First-principles data

formula & symmetry & system & method & volume [Å³ per atom] & experiment \\
\hline
FeGe2RhSr2 & P-4m2 & - & PBEsol & 22.3 & - \\
Hf3InO & Cmcm & +3% (001) biaxial strain & r2SCAN & 18.1 & - \\
Np2Pt2Sn & P4/mbm & - & MACE-MPA-0 (machine-learned potential) & 22.4 & - \\
ordered Zr0.5Ti0.5WC2 & C2/m & +1.6% (001) biaxial strain & PBEsol & 10.9 & - \\
3R-TaS2 & R3m & - & LDA & 18.1 & TaS2 (Fmm2): volume 35.06 Å³/atom (diffraction) \\
Ti2Fe & I4/mmm & +1.5% biaxial strain in the (110) plane & PET-OMat-S (machine-learned potential) & 14.3 & - \\
Cs2MgS4Sn & I-42m & - & PBEsol & 28.9 & - \\
C2H7N3O2 & P-1 & at 3 GPa & rVV10 & 7.1 & C2H7N3O2 (P-1) at ambient pressure: volume 7.98 Å³/atom (293 K, diffraction) \\
xenon tetrafluoride (XeF4) & I4/m & - & PET-OMAD-S+D3(BJ) (machine-learned potential) & 15.9 & - \\
FePt3 & I4/mmm & +1.5% (001) biaxial strain & LDA & 14.1 & unstrained FePt3 (Pm-3m): volume 14.42 Å³/atom (diffraction) \\
manganese disulfide (MnS2) & P-3m1 & - & r2SCAN+rVV10 & 18.2 & MnS2 (Pa-3): volume 18.76 Å³/atom (diffraction) \\
Bi2CaO6 & P-31m & - & HSE06 & 14.8 & - \\